DFT results

Zr5Al2C3 (R-3m) by SevenNet-l3i5 (machine-learned potential) -> volume 16.7 Å³/atom
NdCr4P2 (P4_2/mnm) by PBE -> volume 14.7 Å³/atom
CdMgSSe (Pmm2) by LDA -> volume 25.0 Å³/atom
stranskiite (CuZn2As2O8), +2.25% biaxial strain in the (010) plane by PBEsol -> volume 12.4 Å³/atom; vs observed: unstrained CuZn2As2O8 (P-1): volume = 12.04 Å³/atom (diffraction)
InGaS3 (I4/mcm) by r2SCAN -> volume 20.4 Å³/atom
h-boron nitride, -3% biaxial strain in the (0001) plane by rev-vdW-DF2 -> volume 8.4 Å³/atom; vs observed: unstrained BN (P63/mmc): volume = 9.04 Å³/atom (diffraction)
Cd2SSe (P3m1), at 2 GPa by Stillinger-Weber (force field) -> volume 25.4 Å³/atom
HfGeZr2O8 (P1), +1.5% uniaxial strain along [100] by PET-MAD-S 1.6 (machine-learned potential) -> volume 11.3 Å³/atom